Computed values

Li2MgCdAs2 (space group #115)
functional: revTPSS
volume: 19.9 Å³/atom

Ag2HgSbTe4 (space group #121)
functional: r²SCAN
volume: 34.8 Å³/atom

ZrTaRu2 (space group #225)
functional: HISS
volume: 16.2 Å³/atom

Sn2Pb2S3Se (space group Pmmm)
functional: GGA-PBEsol
volume: 25.4 Å³/atom

Cd2Sn3O8 (space group #12), at 4.5 GPa
functional: GGA-PBEsol
volume: 13.1 Å³/atom

Ba2NiLi (space group #160)
functional: GGA-PBEsol
volume: 34.2 Å³/atom

Sr2MgLi (space group #99)
functional: r²SCAN
volume: 37.4 Å³/atom

sphalerite-type CdSe, [111] axis strained uniaxially by +3%
functional: GGA-PBEsol
volume: 28.6 Å³/atom
observed: unstrained CdSe (P63mc): volume = 28.05 Å³/atom (diffraction)

orthorhombic tridymite (SiO2) (space group #20)
functional: Vashishta (force field)
volume: 14.4 Å³/atom
observed: volume = 15.08 Å³/atom (diffraction)

Ca2HgNSb (space group #123)
functional: HSE
volume: 21.8 Å³/atom

Ca2MgTe3 (space group #71)
functional: r²SCAN
volume: 30.5 Å³/atom

CsIO3 (space group #160)
functional: GGA-PBEsol
volume: 19.7 Å³/atom
observed: volume = 20.37 Å³/atom (296 K, diffraction)

Mg3BN3 (space group #194), ε_biax = +0.75% in the (0001) plane
functional: GGA-PBEsol
volume: 12.5 Å³/atom
observed: unstrained Mg3BN3 (P63/mmc): volume = 12.46 Å³/atom (diffraction)

Cu3Al (space group P4/mmm)
functional: vdW-DF3-opt2
volume: 12.1 Å³/atom

Mg4Pt3AuGa2 (space group #5), ε_biax = +3% in the (001) plane
functional: r2SCAN+SOC
volume: 18.3 Å³/atom

BaSr3Au2O4I2 (space group #8)
functional: GGA-PBEsol
volume: 25.0 Å³/atom

Ca2SeF2 (space group #139)
functional: PET-MAD-S 1.6+D3(BJ) (machine-learned potential)
volume: 17.4 Å³/atom

Ir2PdMg3 (space group #65)
functional: GGA-PBEsol
volume: 14.9 Å³/atom

SrCaMnSeO6 (space group I-4)
functional: HSE
remark: not the ground state
volume: 11.4 Å³/atom

Al3B2As5 (space group #44)
functional: GGA-PBEsol
volume: 18.8 Å³/atom

c-BP
functional: TM
volume: 11.5 Å³/atom
observed: volume = 11.77 Å³/atom (diffraction)

WMoIrPt (space group #47)
functional: PET-OMAD-S (machine-learned potential)
volume: 14.8 Å³/atom

TiS3 (space group #63)
functional: rVV10
volume: 19.3 Å³/atom
observed: TiS3 (P21/m): volume = 18.12 Å³/atom (293 K, diffraction)

ZnHg3Te4 (space group #215)
functional: AM05
volume: 33.2 Å³/atom